First-principles data

- VCrN2 [P6_3/mmc]: GGA-PBE (remark: doubtful) formation enthalpy -0.83 eV/atom
- CoTiNi2Ge4 [Pm], +2% equibiaxial strain in (100): GGA-PBEsol DOS within ~0.2 eV of EF 0.540 states/eV per atom, strain energy per atom 2.730 meV atom⁻¹, mean in-plane stress (negative in compression) 1.568 GPa
- Mg3Co3B4O12 [R3]: PBE+U unit cell dimension a 8.231 Å, c 12.37 Å
- HfV2WN4 [P3m1], at 4.5 GPa: GGA-PBE unit cell dimension a 2.885 Å, c 10.76 Å, ρ 11.14 g/cc, average nearest-neighbor distance 2.106 Å, average distance from the V site to its 6 nearest neighbors 2.095 Å
- fluorite-type lanthanum dihydride [Fm-3m]: PET-OMAD-S (machine-learned potential) cell volume per atom 14.6 Å3/atom [lab value: volume = 15.17 Å³/atom (diffraction)]
- t-lanthanum niobate, +2% equibiaxial strain in (001): GGA-PBEsol calculated energy band gap 4.00 eV [lab value: unstrained LaNbO4 (monoclinic fergusonite, C2/c): band gap = 4.35 eV (powder, UV-vis diffuse reflectance)]
- NbFeSb [F-43m]: LDA (remark: without LO-TO splitting) maximum zone-center phonon frequency (no LO-TO splitting) 274 1/cm
- Ga2NP [Pm]: GGA-PBEsol cell volume per atom 15.4 Å3/atom
- ordered Mo0.5W0.5O3 [P4mm], +1.2% equibiaxial strain in (110): CHGNet 0.3.0 (machine-learned potential) mean in-plane stress (negative in compression) 3.847 GPa
- Cu3AsP2Cl2 [Fmm2], at 3 GPa: PBE+U DOS within ~0.2 eV of EF 0.305 states/eV per atom
- CoNiCu2 [Pmm2]: EAM (force field) cell volume per atom 11.4 Å3/atom
- WV3Si2Ge2 [Pm], sheared by +4.5% between the [010] and [100] axes: rSCAN calculated energy band gap 0.00 eV
- Ta3SbO10 [Pmm2]: HSE06@PBE calculated smallest valence-to-conduction band gap at the same k-point 3.813 eV
- B8 magnesium telluride: r²SCAN ε(0) 18.4 [lab value: MgTe (β, wurtzite, P63mc): static permittivity = 6.1]
- wurtzite ZnO [P63mc]: HSE calculated smallest valence-to-conduction band gap at the same k-point 2.510 eV [lab value: band gap = 3.37 eV (300 K)]
- ZrGeTe [P4/nmm], under uniaxial strain of +2.4% in the [001] direction, other dimensions fixed: PBE+D3(BJ) lowest ω_opt(Γ) (< 0 if imaginary) 94.40 1/cm
- NbSiO4 [I4_1md]: r²SCAN (remark: doubtful: a missing or small moment may come from starting with too little spin, or none) DOS within ~0.4 eV of EF 0.396 states/eV per atom
- GaP (gallium phosphide) [R-3m], -1% equibiaxial strain in (11-20): GFN1-xTB (tight binding) strain energy per atom 1.928 meV atom⁻¹, mean in-plane stress (negative in compression) -1.349 GPa
- WTeSe, sheet: Stillinger-Weber (force field) lowest ω_opt(Γ) (< 0 if imaginary) 96.34 1/cm
- CoAg3Cu2Sn6 [P-3m1]: GGA-PBE DOS within ~0.4 eV of EF 0.513 states/eV per atom
- Fe2Co3Ni3 [P-4m2]: GGA-PBEsol formation enthalpy -0.04 eV/atom
- Mo2NiCo [P3m1], on the lattice of Mo2RuCo: GGA-PBEsol total magnetic moment per atom 0.22 Bohr magnetons per atom
- KCuH2O2 [C2], at 10 GPa: GGA-PBEsol effective mass of electrons 0.72 m_e
- PtNiSi2 [P2_1], +3% equibiaxial strain in (001): CHGNet 0.3.0 (machine-learned potential) strain energy per atom 5.037 meV atom⁻¹, mean in-plane stress (negative in compression) 1.859 GPa